First-principles data

## Ni(C₄H₆N₈)(N₃)₂ (P1̄)
r2SCAN meta-GGA results
remark: the magnetic order is undecided
magnetic moment: 0.08 μB/atom

## V₄Au₂C₃ (C2/m)
r2SCAN meta-GGA results
volume: 11.6 Å³/atom

## LiSrGaN₂ (P2₁/c)
r2SCAN meta-GGA results
electronic permittivity by r2SCAN: 5.60

## Zr₂N₂Te (P3̄m1)
r2SCAN meta-GGA results
magnetic moment: 0.00 μB/atom

## Pd₁₁AgSn₂Te₄ (P4mm)
r2SCAN meta-GGA results
shear modulus: 23 GPa
Young's modulus: 63 GPa

## Sr₃Au₂ (R3̄)
r2SCAN+rVV10 results
shear modulus: 12 GPa
Young's modulus: 33 GPa

## Hf5As4 (P63/mcm), (11-22) surface
r2SCAN meta-GGA results
work function: 3.88 eV

## hexagonal vanadium diboride
revTPSS results
volume: 7.7 Å³/atom
expt.: volume 7.93 Å³/atom (295 K, diffraction)

## CaPoO₃(110) (Pnma)
r2SCAN meta-GGA results
surface energy: 0.70 J/m2

## Zr6Hg6C5 (P-3m1), (0001) surface
r2SCAN meta-GGA results
work function: 4.39 eV

## Ba2PdI2 (P-3m1)
r2SCAN+rVV10 results
density: 4.87 g/cm³
energy above competing phases: 195 meV/atom
cohesive energy: 3.66 eV/atom

## Sb2SeS2 (R-3m)
r2SCAN+D4 results
magnetic moment: 0.00 μB/atom

## Na₂CuSbSe₄ (I4̄)
HSE06 hybrid DFT results
formation energy: -0.63 eV/atom

## LaYCuPO2 (P63mc)
r2SCAN meta-GGA results
bulk modulus: 121 GPa

## ZnMo₂O₄ (Fd3̄m)
r2SCAN+U results
largest atomic moment: 1.74 μB
magnetisation: 0.00 T
lead of parallel spins over the best other order: -226 meV per magnetic atom

## Sr3LaBiSe3 (I-43m)
r2SCAN meta-GGA results
shear modulus: 29 GPa
Young's modulus: 72 GPa

## PtV₅F₂₄ (P1̄)
r2SCAN+rVV10 results
formation energy: -2.84 eV/atom

## Ag₂Hg₂SiSe₃S₂ (C2)
r2SCAN meta-GGA results
density: 6.21 g/cm³
cohesive energy: 2.81 eV/atom

## Cu₆BN (P3̄m1)
r2SCAN meta-GGA results
density: 7.51 g/cm³
energy above competing phases: 63 meV/atom
cohesive energy: 4.58 eV/atom
states at Fermi level: 0.22 per eV per atom

## Zn2Ti5O12 (C2/m)
r2SCAN meta-GGA results
density: 4.30 g/cm³
energy above competing phases: 23 meV/atom
cohesive energy: 6.14 eV/atom

## eta-Hf3N2 (R-3m)
r2SCAN meta-GGA results
volume: 13.9 Å³/atom

## NiCuZn2 (I4/mmm)
r2SCAN meta-GGA results
volume: 12.0 Å³/atom

## Y₂InN (Cmcm), neutral In monovacancy
r2SCAN meta-GGA results
change of the net moment by a vacancy: -0.35 μB

## K2SrCu2Ge2Se6 (C2)
r2SCAN+rVV10 results
formation energy: -0.90 eV/atom